{"formula": "Ni2GeSi", "sg": "No. 11", "xc": "SCAN", "remark": "doubtful: it includes the strain energy of another functional's geometry", "E_f [eV/atom]": -0.43}
{"formula": "SnSiO4", "sg": "No. 20", "xc": "DFT-PBEsol", "atomic volume [Å3/atom]": 16.2}
{"formula": "GaBCO", "case": "freestanding sheet", "xc": "GLLB-SC", "conduction-band effective mass [m₀]": 0.55}
{"formula": "Ag3Li3Ga2", "sg": "P-6m2", "xc": "rev-vdW-DF2", "remark": "doubtful: it includes the strain energy of another functional's geometry", "E_f [eV/atom]": -0.18}
{"formula": "BaPbTi2O6", "sg": "No. 25", "xc": "DFT-PBE", "remark": "without LO-TO splitting", "highest-frequency Γ mode without LO–TO splitting [1/cm]": 706}
{"formula": "Na2MnF4", "sg": "No. 139", "xc": "PET-OMat-S (machine-learned potential)", "largest normal-mode wavenumber at the simulation cell's Brillouin-zone center [1/cm]": 516.9}
{"formula": "TiSi6C7", "sg": "No. 160", "case": "uniaxial strain ∥ [0001]: +0.75%", "xc": "DFT-PBEsol", "conduction-band effective mass [m₀]": 1.15}
{"formula": "InGa2As3", "sg": "No. 156", "case": "+1.6% equibiaxial strain in (10-10)", "xc": "DFT-r2SCAN", "remark": "without LO-TO splitting", "highest-frequency Γ mode without LO–TO splitting [1/cm]": 249}
{"formula": "Sc2GaAl2P5", "sg": "No. 44", "xc": "SevenNet-0 (machine-learned potential)", "compression modulus [GPa]": 73}
{"formula": "anatase-type zirconium dioxide", "case": "uniaxial strain ∥ [001]: +1%", "xc": "DFT-PBE", "atomic volume [Å3/atom]": 14.7, "experimental value": "unstrained ZrO2 (P21/c): volume = 11.73 Å³/atom (298 K, diffraction)"}
{"formula": "Mg2TiGeO6", "sg": "No. 146", "case": "-2.4% equibiaxial strain in (10-10)", "xc": "rigid-ion Morse (force field)", "atomic volume [Å3/atom]": 9.9}
{"formula": "cubic LaAlO3", "sg": "Pm-3m", "case": "+3.38% shear strain between [001] and [110]", "xc": "DFT-PBEsol", "min. optical phonon freq. at Γ (imag. as negative) [1/cm]": 131.6}
{"formula": "NaLaSn2O6", "sg": "No. 25", "xc": "PBE+D3(BJ)", "remark": "doubtful", "reciprocal of the direction-averaged inverse hole effective mass [m₀]": 2.323}
{"formula": "PbCaF4", "sg": "No. 166", "xc": "PBE+D3(BJ)", "atomic volume [Å3/atom]": 15.8}
{"formula": "Hf3Si3N8", "sg": "No. 6", "xc": "DFT-PBEsol", "conduction-band effective mass [m₀]": 0.65}
{"formula": "HfSnSi2O8", "sg": "P2", "case": "+1% biaxial strain in the (010) plane", "xc": "DFT-r2SCAN", "conduction-band effective mass [m₀]": 0.48}
{"formula": "Ge2STe", "sg": "No. 8", "case": "+2% equibiaxial strain in (001)", "xc": "DFT-r2SCAN", "strain along the (001) plane normal [%]": -1.700}
{"formula": "YZnIn", "sg": "No. 74", "xc": "DFT-PBE", "N(E) within ~0.2 eV of E_F [states/eV per atom]": 0.828}
{"formula": "PbSiBi2", "sg": "No. 160", "xc": "PW91", "N(E) within ~0.2 eV of E_F [states/eV per atom]": 0.417}
{"formula": "27R-silicon carbide", "case": "uniaxial strain ∥ [1-100]: -0.75%", "xc": "PET-OMAD-S (machine-learned potential)", "strain energy per atom [meV atom⁻¹]": 0.840, "applied uniaxial stress (σ > 0 for tension) [GPa]": -3.400}
{"formula": "MgSn2ZnO4", "sg": "No. 99", "xc": "PBE+D3(BJ)", "E_f [eV/atom]": -1.55}
{"formula": "lithium bromide", "sg": "No. 194", "case": "-3% equibiaxial strain in (10-10)", "xc": "PBE+SOC", "atomic volume [Å3/atom]": 20.3, "experimental value": "unstrained LiBr (Fm-3m): volume = 20.81 Å³/atom (diffraction)"}
{"formula": "S", "sg": "P3221", "xc": "DFT (LDA)", "atomic volume [Å3/atom]": 21.3, "experimental value": "S (Fddd): volume = 25.52 Å³/atom (diffraction)"}
{"formula": "HfMoP2", "sg": "No. 44", "xc": "DFT-PBE", "atomic volume [Å3/atom]": 16.1}
{"formula": "ScSbSe2Te", "sg": "No. 160", "case": "uniaxial strain ∥ [1-100]: +1.5%", "xc": "r²SCAN+rVV10", "atomic volume [Å3/atom]": 27.5}
{"formula": "MnPt6Ni5", "sg": "P4/mmm", "case": "-1% biaxial strain in the (001) plane", "xc": "PET-OMat-S (machine-learned potential)", "strain energy per atom [meV atom⁻¹]": 2.828, "mean biaxial stress (tension positive) [GPa]": -3.580}
{"formula": "GaAl2B2N5", "sg": "Cm", "case": "+1% uniaxial strain along [001]", "xc": "DFT-PBEsol", "maximum first-shell bond length around nitrogen [angstrom]": 1.918, "avg. transverse strain ε_T [%]": -0.294}
{"formula": "NbRe", "sg": "No. 65", "xc": "DFT-PBE", "N(E) within ~0.2 eV of E_F [states/eV per atom]": 0.584, "mean magnitude of the group velocity on the Fermi surface [10⁵ m/s]": 6.884}
{"formula": "MgZnSSe", "sg": "No. 156", "case": "+2.4% equibiaxial strain in (0001)", "xc": "DFT-PBEsol", "unit-cell edge length a [angstrom]": 4.098, "cell parameter along the c axis [angstrom]": 6.366, "crystal density [g cm⁻³]": 3.600, "mean NN distance [angstrom]": 2.402, "minimum first-shell distance around Se [angstrom]": 2.487, "maximum first-shell bond length around selenium [angstrom]": 2.600}
{"formula": "TiCu", "sg": "R-3m", "xc": "DFT-PBEsol", "N(E) within ~0.2 eV of E_F [states/eV per atom]": 1.116, "mean magnitude of the group velocity on the Fermi surface [10⁵ m/s]": 3.477}
{"formula": "Hf2ZrS6", "sg": "C2/m", "case": "-4.5% biaxial strain in the (001) plane", "xc": "DFT (LDA)", "calculated E_g [eV]": 0.25}
{"formula": "Pb5CdTe6", "sg": "C2/m", "case": "-1% uniaxial strain along [100]", "xc": "PET-MAD-S 1.6 (machine-learned potential)", "atomic volume [Å3/atom]": 33.8}